Q: What does mBEEF give for CrPt6Au (P4/mmm) (no spin) (remark: doubtful: it includes the strain energy of another functional's geometry)?
A: The energy relative to the ferromagnetic start is 979.8 meV per Cr atom.

Task: estimate the DFT (r2SCAN) result for Co3Pt2PdNi2 (Pmmm).
Answer: longest distance from Pt to its first shell of neighbours 2.695 Å

Q: What does HISS give for Fe5CoPd2Ni2 (P4/mmm) (+1% biaxial strain in the (001) plane)?
A: The magnetic moment is 2.0 μB per atom.

Task: estimate the r2SCAN+D3(BJ) result for C₁₂H₁₀I₂ZnN₂O₄ (P1̄, No. 2).
Answer: hole mass (harmonic mean over directions) 0.737 m_e

Experimentally, unstrained ScP (Fm-3m) has a volume of 18.74 Å³/atom (diffraction).
Task: estimate the DFT (r2SCAN) result for scandium monophosphide (ScP) (P6̄m2, No. 187) (-1.5% uniaxial deformation along [112̄0]).
Answer: volume 19 Å³ per atom

Task: estimate the hybrid DFT (HSE06) result for CeNF (R-3m) (on the lattice of ThNF).
Answer: elastic constant C13 20.72 GPa, elastic constant C33 7.14 GPa, elastic constant C44 53.82 GPa, Poisson's ratio (Hill average) 0.114, longitudinal speed of sound in a polycrystal 2.936 km/s and transverse speed of sound in a polycrystal 1.938 km/s

Q: What does DFT-PBEsol give for FeTi₂Si₂ (P4/mbm, No. 127)?
A: The lattice constant a is 5.997 Å, the lattice constant c is 3.781 Å, the density is 5.074 g/cm³, the mean distance to the nearest neighbour is 2.389 Å, the shortest distance from Ti to its first shell of neighbours is 2.500 Å and the longest distance from Ti to its first shell of neighbours is 3.161 Å.

Q: What does DFT-PBEsol give for HgAsP (C2, No. 5) (uniaxial [010] strain of -3.6%, laterally clamped)?
A: The density of states within about 0.2 eV of the Fermi level is 0.300 states/eV per atom and the uniaxial stress, positive in tension is -4.838 GPa.

Q: What does rev-vdW-DF2 give for diarsenic pentoxide (As₂O₅) (P6₃/mmc, No. 194)?
A: The theoretical smallest direct gap is 1.383 eV.

Q: What does DFT-PBEsol give for ordered Zr₂.₅Ti₁.₅CoAg₃ (I4mm, No. 107) (at 10 GPa)?
A: The lattice constant a is 3.998 Å, the lattice constant c is 31.96 Å, the density is 8.872 g/cm³, the mean distance to the nearest neighbour is 2.729 Å, the shortest distance from Co to its first shell of neighbours is 2.540 Å and the longest distance from Co to its first shell of neighbours is 2.827 Å.

Task: estimate the hybrid DFT (HSE06) result for ordered CsLaTe₀.₅Se₁.₅ (P3m1, No. 156) ((112̄0) in-plane biaxial strain of +1%).
Answer: volume 38 Å³ per atom

Task: estimate the MACE-MPA-0 (machine-learned potential) result for CuAgSb₂Se₄ (Pmn2₁, No. 31).
Answer: bulk modulus 31 GPa

Task: estimate the optPBE-vdW result for La₄SnPbGe₄ (P4/m, No. 83).
Answer: volume 27 Å³ per atom

Q: What does DFT (r2SCAN) give for ScSeTe (P-1)?
A: The bulk modulus is 46 GPa.

Task: estimate the PET-MAD-S 1.6 (machine-learned potential) result for ordered Ba₀.₅Sr₀.₅AgAuSnSe₄ (P2, No. 3).
Answer: volume 28 Å³ per atom

Task: estimate the HSE12s result for CrHfCN (P2₁/c, No. 14).
Answer: theoretical band gap 0.0 eV

Q: What does r2SCAN+D3(BJ) give for Hf2Zr2S5Se3 (Pm)?
A: The hole mass (harmonic mean over directions) is 0.304 m_e.

Task: estimate the MGGAC result for NbV3O10 (P1).
Answer: theoretical band gap 1.9 eV

Task: estimate the hybrid DFT (HSE06) result for Lu₂Fe₂O₃Se₂ (I4/mmm, No. 139) (remark: doubtful: it includes the strain energy of another functional's geometry).
Answer: formation energy -2.2 eV per atom

Task: estimate the HSE06+D3 result for SbNS₂F₆ (C2/m, No. 12) (at 4 GPa).
Answer: volume 15 Å³ per atom

Task: estimate the r2SCAN+rVV10 result for RhTeCl (C2/m) (+1.2% shear strain between [001] and [010]).
Answer: hole mass (harmonic mean over directions) 1.340 m_e

Task: estimate the M05-2X result for K₃Na₆SbAs₂O₁₂ (I222, No. 23).
Answer: theoretical smallest direct gap 8.143 eV

Q: What does DD-r2SCANH give for strontium dioxide (SrO₂) (Pnma, No. 62) ((010) in-plane biaxial strain of +1.5%)?
A: The theoretical band gap is 6.3 eV.

Task: estimate the vdW-DF2 result for Rh8Cu (I4/mmm).
Answer: density of states within about 0.2 eV of the Fermi level 2.074 states/eV per atom

Task: estimate the DFT (r2SCAN) result for LaAlTa2O8 (P2).
Answer: onset of strong absorption (10 per μm) 4.700 eV, reflectance at 589 nm 14.11 %, refractive index at 589 nm 2.203, extinction coefficient at 589 nm 0.000, refractive index at 193 nm 2.211 and extinction coefficient at 193 nm 1.202

Q: What does DFT (r2SCAN) give for ordered Hf₂PdAs₀.₇₅P₀.₂₅ (Cm, No. 8)?
A: The density of states within about 0.4 eV of the Fermi level is 0.530 states/eV per atom.

Task: estimate the rVV10 result for ZnSnSeTe (P3m1, No. 156) (fixed CdSnSeTe cell) (remark: doubtful: the gap is so narrow that the bands may be crossed or inverted).
Answer: theoretical smallest direct gap 0.289 eV

Q: What does SevenNet-0+D3(BJ) (machine-learned potential) give for Rb2GeSb2 (Ibam)?
A: The formation energy is -0.3 eV per atom.

Q: What does DFT (r2SCAN) give for RbBaP (F4̄3m, No. 216) (fixed KBaP cell)?
A: The onset of strong absorption (10 per μm) is 2.154 eV, the reflectance at 589 nm is 27.62 %, the refractive index at 589 nm is 3.155, the extinction coefficient at 589 nm is 0.412, the refractive index at 193 nm is 1.644 and the extinction coefficient at 193 nm is 1.159.

Q: What does PET-OMAD-S (machine-learned potential) give for Sc4PdCu2Ga (R-3m) (+1% biaxial strain in the (11-20) plane)?
A: The energy relative to the unstrained cell is 1.740 meV/atom and the mean in-plane stress, positive in tension is 1.608 GPa.

Task: estimate the DFT-PBEsol result for Ga₂Al₄AsBi₅ (P3m1, No. 156) ((112̄0) in-plane biaxial strain of -1%).
Answer: energy relative to the unstrained cell 1.536 meV/atom and mean in-plane stress, positive in tension -0.858 GPa

Q: What does BEEF-vdW give for CoCu₂Sn₄ (C2/m, No. 12) (remark: doubtful: it includes the strain energy of another functional's geometry)?
A: The formation energy is 0.0 eV per atom.